PBEsol gives cubic CrIr₂Sn in Fm3̄m a computed bandgap energy of 0.00 eV.
r2SCAN predicts that CuNiSbS3 in P212121 (+1% biaxial strain in the (001) plane) has a computed bandgap energy of 0.49 eV.
r2SCAN predicts that monoclinic Fe₂CoNiB₄ in Pm (Pm order) has a length of lattice vector a of 2.889 Å, a lattice parameter b of 5.945 Å, a unit cell dimension c of 3.925 Å, a crystal density of 7.219 g/cc and an average nearest-neighbor distance of 1.956 Å.
PBEsol+D3(BJ) gives C22H4F8O2 in P-1 (at 2 GPa) a computed E_g (direct) of 1.815 eV.
PBEsol gives cubic ZrRuFeSn in F4̄3m a density of states N(E) averaged over approximately E_F ± 0.2 eV of 0.175 states/eV per atom, a mean Fermi speed of 2.080 10⁵ m/s, a G_H of 103.0 GPa, a VRH-averaged elastic modulus E of 263.7 GPa, a single-crystal elastic constant C11 of 338.5 GPa and a single-crystal elastic constant C12 of 131.2 GPa.
LDA predicts that cubic ZnIr₂Ge in Fm3̄m has a bulk modulus B_0 of 270 GPa.
PBEsol predicts that hexagonal RbCuSe in P6₃/mmc (remark: without LO-TO splitting) has a highest Γ-point phonon frequency of 191 cm^-1.
r2SCAN gives CoIn2 in Fddd (-1.5% uniaxial strain along [001]) a V/N of 17.9 Å³ per atom. In the lab, unstrained CoIn2 (Fddd) shows a volume of 18.46 Å³/atom (diffraction).
LDA predicts that dry ice (CO₂) (remark: doubtful) has a harmonic average of the effective mass of holes over crystal directions of 3.621 m_e.
r2SCAN gives trigonal TiCo₂PtSi₅ in P3m1 a computed bandgap energy of 0.00 eV.
PBEsol predicts that monoclinic PbTiGeO₅ in C2/c (at 16 GPa) has a computed bandgap energy of 1.50 eV.
rev-vdW-DF2 gives orthorhombic CCl₄ in Fdd2 a V/N of 25.7 Å³ per atom.